Calculated properties

A neutral Cl vacancy defect in monoclinic KO<sub>3</sub>Cl (P2<sub>1</sub>/m, monoclinic) (simulation box of 40 atoms) was studied in HSE06+D3(BJ) (remark: doubtful), where its calculated largest gap near E<sub>F</sub> equals 3.521 eV. In the lab, undoped KO3Cl (P21/m) shows a band gap of 8.0 eV (reflection and photoemission yield spectra).

GeSi3O8 (Cmmm) was studied in AM05, where its calculated largest gap near E<sub>F</sub> equals 3.471 eV and its calculated E<sub>gap</sub> (HOMO-LUMO) equals 3.471 eV.

A neutral Bi vacancy defect (3-fold site) in LaBi<sub>2</sub>FeO<sub>6</sub> (R3, rhombohedral) (simulation box of 30 atoms) was studied in DFT-HSE06 (remark: doubtful), where its calculated largest gap near E<sub>F</sub> equals 0.675 eV.

Bi replacing Ge in hafnium germanate (Cmmm, orthorhombic) (1 in every 4 substituted) was studied in DFT-PBEsol, where its calculated largest gap near E<sub>F</sub> equals 1.186 eV and its calculated E<sub>gap</sub> (HOMO-LUMO) equals 0.000 eV.